Computed values

We ran r2SCAN meta-GGA on In2NAs [P-4m2] (-0.8% biaxial strain in the (001) plane) and found that its lattice strain Δd/d_0 of the (001) planes is 1.066 %. When Sn3NO4F3 [R3, no. 146] is calculated with PET-OMAD-S (machine-learned potential), the lowest q = 0 optical phonon frequency ν_opt (minus sign if imaginary) is 48.00 cm-1. We ran MACE-MPA-0 (machine-learned potential) on Mg6NiPtPd4 [I4/mmm, no. 139] (+0.8% uniaxial strain along [001]) (remark: doubtful: it relaxed to a cell whose proportions differ from the given one's by over 8%) and found that its energy difference ΔE with respect to the unstrained lattice is 0.107 meV per atom and its uniaxial stress (tension positive) is 0.265 GPa. When InZrAg [P63/mmc, no. 194] is calculated with PET-MAD-S 1.6 (machine-learned potential), the average volume per atom is 20.3 Å³ per atom. When CuNi2Si [P4/mmm, no. 123] is calculated with DFT (PBEsol), the D(E) averaged from about 0.4 eV below to about 0.4 eV above E_F is 0.507 states/eV per atom, the modulus of rigidity (Hill average) is 93.26 GPa, the Young's modulus (Voigt–Reuss–Hill average) is 244.8 GPa, the Γ-point frequency of the computational cell's topmost phonon branch is 331.0 cm-1, the Poisson's ratio from the Hill-averaged bulk and shear moduli is 0.312 and the aggregate compressional wave velocity V_P is 6.492 km/s. When LiIrBiAsO6 [R3, no. 146] is calculated with HSE06 hybrid DFT, the C44 is 33.19 GPa, the Γ-point frequency of the computational cell's topmost phonon branch is 690.5 cm-1, the Poisson's ratio from the Hill-averaged bulk and shear moduli is 0.292, the aggregate compressional wave velocity V_P is 4.636 km/s, the transverse elastic wave velocity in the polycrystal is 2.513 km/s and the Θ_D (elastic) is 362.1 K. We ran DFT (PBEsol) on rubidium tellurate [I4/mmm, no. 139] (remark: doubtful: two programs disagree under PBEsol) and found that its lattice thermal conductivity in the c direction at room temperature is 1.306 W/m·K. When Ag2HgSnS2Se2 [C2, no. 5] is calculated with rev-vdW-DF2, the average volume per atom is 26.4 Å³ per atom. As measured, unstrained ZnGeP2 (I-42d) has a volume of 20.05 Å³/atom (diffraction). We ran DFT (PBEsol) on zinc germanium phosphide [P-4m2, no. 115] (+1% biaxial strain in the (001) plane) and found that its average volume per atom is 19.8 Å³ per atom. We ran HISS on BaSrCuAg [F-43m, no. 216] (on the lattice of BaSrPdAg) and found that its D(E) averaged from about 0.2 eV below to about 0.2 eV above E_F is 0.696 states/eV per atom and its ⟨v_F⟩ is 5.320 10⁵ m/s. When Sc3Pd2Cu [P4/mmm] is calculated with DFT (PBEsol), the modulus of rigidity (Hill average) is 47.28 GPa, the Young's modulus (Voigt–Reuss–Hill average) is 124.7 GPa, the C11 is 170.0 GPa, the C12 is 88.97 GPa, the C13 is 86.07 GPa and the C33 is 170.4 GPa. When HfNb2N [P4/nmm, no. 129] (+3% biaxial strain in the (001) plane, other dimensions held) is calculated with r2SCAN meta-GGA, the lowest q = 0 optical phonon frequency ν_opt (minus sign if imaginary) is 70.21 cm-1.